Simulation summary

## platinum ditelluride (P-3m1, trigonal), Bi substitutional on Te (Bi_Te), 1/18 substitution
PET-MAD-S 1.6 (machine-learned potential) results
remark: doubtful: it includes the strain energy of another functional's geometry
substitution energy E_sub: 0.00 eV

## indium monoarsenide, neutral As antisite on the In site (As_In), As-rich environment, 32 atoms per supercell
r2SCAN results
remark: doubtful: it includes the strain energy of another functional's geometry
formation enthalpy: 1.32 eV

## Lu2CaS4 (I41/amd), Zn substituting for Ca, 1 in 4
PET-OMat-S+D3(BJ) (machine-learned potential) results
substitution energy E_sub: 2.82 eV

## InAlSeTe (P3m1), sheet, 1 layer
r2SCAN results
calculated band gap: 2.30 eV

## B2 AuMg (110) surface, 4.7 Å slab
PBEsol results
electronic DOS in a window of about ±0.2 eV centered on the Fermi energy: 0.491 states/eV per atom

## CuPt (100) surface (C2/m, monoclinic), 14.6 Å slab
r2SCAN results
surface energy γ: 2.01 J m⁻²

## ordered Sn0.5Ge0.5F2 (C222_1, orthorhombic)
PBE results
average electron effective mass: 0.76 m0

## δ′-dititanium nitride (001) surface, 11.1 Å slab
BLYP results
remark: doubtful: it includes the strain energy of another functional's geometry
surface energy γ: 1.47 J m⁻²

## Ge2Pd2Sr (I4/mmm, tetragonal)
WC results
electronic DOS in a window of about ±0.2 eV centered on the Fermi energy: 0.549 states/eV per atom

## ordered Mg0.5Zn0.5O, (110) film, roughly 8 Å in thickness, a {100} face of the cubic parent, outermost zinc substituted with iron
PBE results
electronic DOS in a window of about ±0.2 eV centered on the Fermi energy: 0.451 states/eV per atom
spin polarization near the Fermi level: -86.35 %
highest spin magnetic moment among all atomic sites: 3.370 μ_B

## CNH6F (R3m, rhombohedral)
PET-OMat-S+D3(BJ) (machine-learned potential) results
average volume per atom: 8.2 Å3/atom

## Mg2ZnO3 (P-3m1), Bi substituting for Zn, 1 in 4
revPBE results
calculated widest band gap in the vicinity of the Fermi level: 2.335 eV
calculated E_gap (HOMO-LUMO): 0.000 eV

## CHfNTi (P4/mmm, tetragonal), neutral N monovacancy (V_N), 32-atom cell, μi = μi(pure element)
PBEsol results
formation enthalpy: 2.84 eV

## ordered BiSbSe1.5Te1.5 (Pm, monoclinic), sheet, 1 layer thick
r2SCAN+D3(BJ) results
remark: doubtful
conduction band minimum below the vacuum level: 4.27 eV

## YVO4 (I41/amd)
r2SCAN results
formation energy per atom: -3.31 eV atom⁻¹

## Al4GeO8 (001) surface (C2/m, monoclinic), 22.7 Å slab
HSE06@PBE results
calculated minimum direct band gap: 3.992 eV

## alpha-quartz silicon(IV) oxide (P3_221, trigonal), neutral interstitial O (O_i), O-rich environment, 27 atoms per supercell
MACE-MPA-0+D3(BJ) (machine-learned potential) results
formation enthalpy: 2.08 eV

## S4Se2W3 (Cm, monoclinic), neutral W antisite on the Se site (W_Se) (site 2 of 2), 27-atom supercell
r2SCAN0 results
remark: doubtful
calculated widest band gap in the vicinity of the Fermi level: 2.080 eV

## Hf2CoAuSn2 (R3m), Pt substituting for Co, 1 in 4
PW91 results
remark: doubtful: the cells may be in different spin or electronic states, so their differences needn't come from the stated change
total spin magnetic moment of the cell: 0.244 μ_B
highest spin magnetic moment among all atomic sites: 0.052 μ_B

## ordered Ge0.5Si0.5O2 (010) surface (Pc, monoclinic), 7.1 Å slab
PBE results
IP: 8.00 eV

## Co2Ge2Y (I4/mmm, tetragonal), As substitutional on Ge (As_Ge), 1/10 substitution
PBEsol results
lattice constant a: 3.899 Å
lattice parameter c: 10.02 Å
average bond length at the dopant site (5 nearest neighbors): 2.349 Å
relative change in volume per atom: -0.102 %

## ordered GaSe0.75S0.25 (P3m1, trigonal)
vdW-DF-cx results
calculated widest band gap in the vicinity of the Fermi level: 0.892 eV
calculated E_gap (HOMO-LUMO): 0.892 eV

## vacancy-ordered double perovskite caesium hexachloroplumbate(IV), (110)-oriented surface, 11.5 Å slab
PBE results
surface energy γ: 0.07 J m⁻²

## ordered Mg7Si0.5Ge0.5N6 (I222, orthorhombic)
PET-OMAD-S (machine-learned potential) results
B0: 119 GPa

## Zn6S5Se (Cm), neutral H interstitial, 24-atom cell, from the pure elements
PET-MAD-S 1.6 (machine-learned potential) results
formation enthalpy: 1.96 eV

## Sb4SeTe5 (Cm), sheet, 2 layers
PBE+D3(BJ) results
average electron effective mass: 0.10 m0

## Cd3SSe3Te2Zn3 (Cm, monoclinic)
PBE results
remark: doubtful: it includes the strain energy of another functional's geometry
formation energy per atom: -0.56 eV atom⁻¹

## ditantalum carbide (Fd-3m, cubic)
r2SCAN results
average volume per atom: 13.9 Å3/atom
experimental value: Ta2C (P-3m1): volume 13.77 Å³/atom (293 K, diffraction)

## Ni3Te2 (100) surface (P2_1/m, monoclinic), 12.2 Å slab
WC results
electronic DOS in a window of about ±0.2 eV centered on the Fermi energy: 1.000 states/eV per atom

## Zr3Si3N8 (Pm)
PET-MAD-S 1.6 (machine-learned potential) results
formation energy per atom: -1.31 eV atom⁻¹

## palladium monoselenide (P-3m1, trigonal), neutral Se antisite on the Pd site (Se_Pd), 36-atom supercell
optB88-vdW results
electronic DOS in a window of about ±0.4 eV centered on the Fermi energy: 0.551 states/eV per atom

## Al3Ga4Sb7 (R3m, rhombohedral), neutral Sb antisite on the Ga site (Sb_Ga) (site 4 of 4), 42-atom supercell
HSEsol results
total spin magnetic moment of the cell: 0.006 μ_B
highest spin magnetic moment among all atomic sites: 0.001 μ_B